Simulation summary

r-BN [R3m] by r²SCAN+rVV10 → volume per atom 8.8 Å^3/atom [expt.: BN (F-43m): volume = 5.91 Å³/atom (diffraction)]
MgxZn1−xSiP2 (x = 0.375) [#122], configurationally random alloy by r²SCAN → volume per atom 19.6 Å^3/atom
monoclinic yttrium oxytungstate by r²SCAN → volume per atom 12.4 Å^3/atom [expt.: Y2WO6 (P212121): volume = 12.98 Å³/atom (diffraction)]
LaCu0.5Pd1.5Si2 [I4/mmm], random alloy by r²SCAN → volume per atom 18.0 Å^3/atom